Computed values

compound; symmetry; theory; ΔE_f [eV atom⁻¹]; experiment
zinc blende GaN; F-43m; vdW-DF-cx; -0.59; GaN (P63mc): formation enthalpy = -130 kJ/mol (a quantity whose measured values have been debated)
beta-CdP2; P43212; r2SCAN+rVV10; -0.18; -